Computed values

Compound & Space group & Case & measured & Method & Remark & Result \\
\hline
SnBa$_{6}$O$_{8}$ & Fm-3m, #225 & - & - & HSE06 & - & computed minimum vertical band gap 2.906 eV \\
AgCsAl$_{2}$O$_{4}$ & P-6m2, #187 & - & - & SevenNet-l3i5 (machine-learned potential) & - & V/N 13.5 A^3/atom \\
Sc5Sb4S & I4/m & - & - & WC & - & computed energy band gap 0.00 eV \\
ordered In$_{0.2}$Sc$_{0.8}$N & I4/m, #87 & - & - & PBEsol & - & reciprocal of the direction-averaged inverse hole effective mass 0.433 m0; Voigt–Reuss–Hill shear modulus 141.7 GPa; E$_{Hill}$ 345.4 GPa; elastic constant C$_{11}$ 379.7 GPa; elastic constant C$_{12}$ 113.3 GPa \\
Ba3NiNb2O9 & P-3m1 & -2.25% uniaxial strain along [11-20], other dimensions held & - & r2SCAN & doubtful & reciprocal of the direction-averaged inverse hole effective mass 3.301 m0 \\
Sc$_{4}$P$_{3}$Bi & Pm-3m, #221 & - & - & SOGGA11 & - & longitudinal wave speed c$_{L}$ in a polycrystal 5.744 km s⁻¹; v$_{t}$ (polycrystal) 3.327 km s⁻¹; Debye temperature Θ$_{D}$ from the average sound velocity 395.6 K \\
Ge$_{2}$Sb$_{2}$Te$_{3}$S$_{2}$ & Cm, #8 & - & - & MACE-MPA-0 (machine-learned potential) & without LO-TO splitting & ω$_{max}$(Γ) 248 cm⁻¹ \\
Hf2ScN & P63/mmc & - & - & r2SCAN & - & V/N 17.7 A^3/atom \\
MnPt2Sn & Fm-3m & - & - & r2SCAN & - & computed energy band gap 0.00 eV \\
TaLaBa$_{2}$O$_{6}$ & R-3, #148 & biaxial ε$_{∥}$ = -0.5%, (11-20) plane & - & SevenNet-l3i5 (machine-learned potential) & doubtful: the cells may differ in a second way, such as a distortion that only some of them made, so their differences needn't come from the stated change & strain-induced change in total energy -0.019 meV/atom; average in-plane stress (tensile positive) -0.748 GPa \\
Zn$_{2}$Au$_{4}$ScMg & R-3m, #166 & R-3m chemical order, 50% hetero-pairs & - & r2SCAN & - & density of electronic states g(E) within roughly 0.4 eV on either side of the Fermi level 0.355 states/eV per atom; energy relative to the R-3m ordering with 100% unlike pairs 15.96 meV/atom \\
PdTa$_{2}$S$_{6}$ & C2/m, #12 & (001)-plane biaxial strain: +1.5%, cell clamped out of plane & - & HSE06+D3(BJ) & - & computed minimum vertical band gap 0.874 eV \\
BaHg4Sb2 & C2/m & - & - & N12 & - & ΔE$_{f}$ -0.22 eV/atom \\
Na2UF8 & I4/mmm & - & - & HSEsol & - & computed energy band gap 4.85 eV \\
AgSrO$_{2}$ & P4/mmm, #123 & - & - & r2SCAN & - & V/N 14.9 A^3/atom \\
Co2PdPt2 & C2/m & on the lattice of Co2PdNi2 & - & PBEsol & - & average nearest-neighbor distance 2.437 Å; average distance from the Pt site to its 12 nearest neighbors 2.545 Å \\
ordered Ge$_{0.5}$Sn$_{0.5}$S$_{0.5}$Te$_{0.5}$ & R3m, #160 & - & - & PET-OMAD-S (machine-learned potential) & - & V/N 24.9 A^3/atom \\
Ti2Pt3S3Se7 & P3m1 & at 1 GPa & - & r2SCAN+D3(BJ) & - & density of electronic states g(E) within roughly 0.4 eV on either side of the Fermi level 0.238 states/eV per atom \\
Au6Sn5 & C2/m & - & - & MACE-MPA-0 (machine-learned potential) & - & frequency of the lowest Γ-point optical mode (negative values denote imaginary frequencies) -33.81 cm⁻¹ \\
CoRu$_{6}$Mo & Cmm2, #35 & under uniaxial strain of +0.8% in the [010] direction & - & MACE-MPA-0 (machine-learned potential) & - & strain-induced change in total energy 1.327 meV/atom; uniaxial stress (+ tensile, − compressive) 3.845 GPa \\
delafossite CoPdO$_{2}$ & - & under uniaxial strain of +1% in the [0001] direction & unstrained CoPdO2 (R-3m): band gap = 0 eV (a metal, no gap) & r2SCAN & - & computed energy band gap 0.00 eV \\
ordered Ga$_{0.4}$Sc$_{0.6}$N & C2/m, #12 & - & - & r2SCAN & - & V/N 10.7 A^3/atom \\
GeTe5 & Cmcm & - & - & r2SCAN & doubtful & density of electronic states g(E) within roughly 0.4 eV on either side of the Fermi level 0.441 states/eV per atom \\
NaBrI$_{6}$ & R-3m, #166 & - & - & PBEsol & - & V/N 45.2 A^3/atom \\